Computed values

hybrid DFT (HSE06) run on Ca2Al3 (Fdd2) finished: average DOS within approximately ±0.2 eV of the Fermi level = 0.385 states/eV per atom
SevenNet-0 (machine-learned potential) run on HfRh6Al5 (Cmmm) finished: K0 = 195 GPa
HSEsol run on ZrTi2Mn (P4/mmm) finished: calculated energy band gap = 0.00 eV
DFT (r2SCAN) run on KNO2 (P21/c), (001) surface, 16.8 Å film finished: electron affinity χ = 2.58 eV
hybrid DFT (HSE06) run on yttrium tetraboride (YB4) (P4/mbm), Bi_Y, 1 in 8 finished: substitution energy = 5.78 eV
r2SCAN+rVV10 run on SO3 (P21/c), Pd substituting for S, 1 in 8 (remark: doubtful: two programs disagree under rev-vdW-DF2) finished: substitution energy = 6.40 eV
DFT (PBEsol) run on Pb4SnSe5 (C2/m), (100) surface, 12.4 Å film finished: valence band maximum below the vacuum level = 4.55 eV
OFR2 run on potassium monoferrite (KFeO2) (I-42d) finished: highest spin moment of any atom = 3.541 μ_B [expt.: KFeO2 (Pbca): ordered moment = 3.91 μB (for Fe, neutron powder diffraction)]
HISS run on Cd3ZnSe3Te(010) slab (Cm), 8.6 Å film finished: electron affinity χ = 3.73 eV
DFT (r2SCAN) run on RbCuO2(100) slab (Cmcm), 12.1 Å film finished: γ_surf = 0.27 J m-2
PET-MAD-S 1.6 (machine-learned potential) run on Cs2N3Br (P4/mbm) finished: enthalpy of formation = -0.88 eV/atom
DFT (PBEsol) run on HgZn2Te3 (Cm), neutral V_Zn, 30-atom cell, from the pure elements (remark: doubtful) finished: formation energy E_f = 1.86 eV
DFT (PBEsol) run on Tl2TiO3 (Pnma), (100) surface, 18.9 Å film finished: γ_surf = 0.28 J m-2
PET-OMat-S+D3(BJ) (machine-learned potential) run on Al4NP3 (Amm2), neutral Al vacancy (next to 4 P), 32-atom cell, from the pure elements finished: formation energy E_f = 3.56 eV
DFT (PBEsol) run on V2NbTa2C5 (R-3m) finished: average DOS within approximately ±0.4 eV of the Fermi level = 0.415 states/eV per atom
mBEEF run on Ti6GaN (R-3) (remark: doubtful: it includes the strain energy of another functional's geometry) finished: enthalpy of formation = -0.64 eV/atom
WC run on MoFe2Pt3(101) slab (P4/mmm), 10.5 Å film finished: average DOS within approximately ±0.2 eV of the Fermi level = 0.914 states/eV per atom, spin polarization around the Fermi energy = -36.81 %, highest spin moment of any atom = 3.261 μ_B
DFT (PBEsol) run on In5N2As3 (Cm), Si_N, 1 in 6 finished: substitution energy = 0.62 eV
DFT (r2SCAN) run on La2YO3 (P-3m1), neutral Y_La, 24-atom cell, from the pure elements finished: formation energy E_f = 0.26 eV
DFT (PBEsol) run on Ta3NbW2Ru2 (Pmm2), neutral V_Ru, 32-atom cell finished: average DOS within approximately ±0.4 eV of the Fermi level = 0.548 states/eV per atom
MACE-MPA-0 (machine-learned potential) run on Hf4Pd (I4/mmm) finished: lowest zone-centre optic mode frequency (negative when imaginary) = 59.71 cm-1
optB88-vdW run on arsenic(III) selenide (As2Se3) (C2/m), Pd_As (6-fold site), 1 in 12 (remark: doubtful: it includes the strain energy of another functional's geometry) finished: substitution energy = 0.03 eV
optB88-vdW run on tetragonal platinum monosulfide finished: calculated largest Eg near the Fermi energy = 0.332 eV, calculated energy of the lowest unoccupied state relative to the highest occupied state = 0.332 eV [expt.: band gap = 0.64 eV (thermal gap)]
SG4 run on Ge5S2Se2Te(010) slab (Cm), 7.8 Å film finished: valence band maximum below the vacuum level = 4.70 eV
DFT (PBEsol) run on Mg2Ni4C (I41/amd) finished: average volume per atom = 11.5 Å³/atom
BEEF-vdW run on Y6MoSb2 (P-62m), (10-10) surface, 21.0 Å film (remark: doubtful: it includes the strain energy of another functional's geometry) finished: γ_surf = 0.89 J m-2
rev-vdW-DF2 run on orthorhombic antimony(III) selenide (Pnma), nanosheet, 2 layers finished: electron affinity χ = 4.50 eV [expt.: Sb2Se3 (Pnma): electron affinity = 4.15 eV]
DFT (PBEsol) run on ZrAu2Ga(110) slab (Fm-3m), 11.6 Å film finished: average DOS within approximately ±0.2 eV of the Fermi level = 0.528 states/eV per atom
DFT (PBEsol) run on ScInN2 (C2/c), neutral N interstitial, 32-atom cell, from the pure elements finished: formation energy E_f = 3.40 eV
hybrid DFT (HSE06) run on Mg5Pt6Al (Immm) (remark: doubtful: it includes the strain energy of another functional's geometry) finished: enthalpy of formation = -1.04 eV/atom
r2SCAN+SOC run on Y5Ir4In (P4/mmm) (remark: doubtful: it includes the strain energy of another functional's geometry) finished: enthalpy of formation = -0.82 eV/atom
DFT (PBEsol) run on dimagnesium silicide (Mg2Si) (Fm-3m), Bi_Si, 1 in 16 (remark: doubtful) finished: substitution energy = -0.04 eV